With HSEsol, we obtain for Be5Cd24GeSe30 [C2] a formation energy of -0.7 eV per atom.
With r2SCAN+rVV10, we obtain for SnMg2O4 [Imma] a formation energy of -2.5 eV per atom.
With r2SCAN+D4, we obtain for Sb4SeS2 [R-3m] a formation energy of -0.1 eV per atom.
Calculations on Sn5PbCo3 [C2/m] with r²SCAN yield a formation energy of 0.1 eV per atom.
With r2SCAN+rVV10, we obtain for Bi3Sr7O2 [I4/mmm] a formation energy of -1.7 eV per atom.
With r2SCAN+U, we obtain for beta-CuB4O7 a formation energy of -2.3 eV per atom.
Calculations on Cu7Pt3 [C2/m] with r²SCAN yield a formation energy of -0.2 eV per atom.
Calculations on WZr3N6 [R3] with r²SCAN yield a formation energy of -1.4 eV per atom.
Calculations on Bi12Pd4Cs [Im-3] with r2SCAN+rVV10 yield a formation energy of -0.2 eV per atom.
With r²SCAN, we obtain for Fe5B6 [Cmmm] (non-spin-polarized) a formation energy of 0.0 eV per atom.
With HSE, we obtain for ZnMg2O3 [P-3m1] a formation energy of -2.3 eV per atom.
Calculations on Mg2Si2As3P [C2] with r²SCAN yield a formation energy of -0.4 eV per atom.
Calculations on Y6TaO12 [R-3] with r²SCAN yield a formation energy of -3.7 eV per atom.
Calculations on BiTeSe [C2/m] with r²SCAN yield a formation energy of -0.3 eV per atom.
Calculations on La2MgPdO6 [P21/c] with r2SCAN+rVV10 yield a formation energy of -2.8 eV per atom.
With r2SCANh, we obtain for SnPbTe2 [P4/mmm] a formation energy of -0.4 eV per atom.
With r2SCAN+rVV10, we obtain for CdCa2Se3 [Cc] a formation energy of -1.5 eV per atom.
Experiment gives IrAl (Pm-3m) a formation enthalpy of -185.5 kJ/mol (powder, direct synthesis calorimetry). With r²SCAN, we obtain for B2 IrAl [Pm-3m] a formation energy of -1.0 eV per atom.
With r²SCAN, we obtain for NbRuO4 [C2/m] a formation energy of -2.0 eV per atom.
Calculations on ZrTi2S [Cmcm] with r²SCAN yield a formation energy of -1.0 eV per atom.
With r²SCAN, we obtain for FeVTe2 [P-3m1] a formation energy of -0.3 eV per atom.
With r²SCAN, we obtain for HgK2GeTe4 [I-42m] a formation energy of -0.6 eV per atom.
With r²SCAN, we obtain for NbZr2C2 [C2/m] a formation energy of -0.8 eV per atom.
With r²SCAN, we obtain for Ir7Ru [Fm-3m] a formation energy of 0.0 eV per atom.
With HSE06+D3, we obtain for Ga(CH2N2)(CH4N2)(CH5PO3N2)2(PO3)(OH)2·H2O [P1] a formation energy of -0.8 eV per atom.
With GGA-PBEsol, we obtain for HgCd3Se4 [P-4m2] a formation energy of -0.5 eV per atom.
With r2SCANh, we obtain for Li3Ba2TaN4 [C2/c] a formation energy of -1.0 eV per atom.
With r²SCAN, we obtain for Ga9Ir3Ho2 [Cmcm] a formation energy of -0.7 eV per atom.
Calculations on BeCa2N2 [C2/m] with r²SCAN yield a formation energy of -1.1 eV per atom.
Calculations on Al35FeAs36 [P-3m1] (non-spin-polarized) with r²SCAN yield a formation energy of -0.3 eV per atom.
With r2SCAN+rVV10, we obtain for TmCuS2 [Pnma] a formation energy of -1.6 eV per atom.
With r2SCAN+U, we obtain for Co2Ca3Ge3O12 [Ia-3d] a formation energy of -2.3 eV per atom.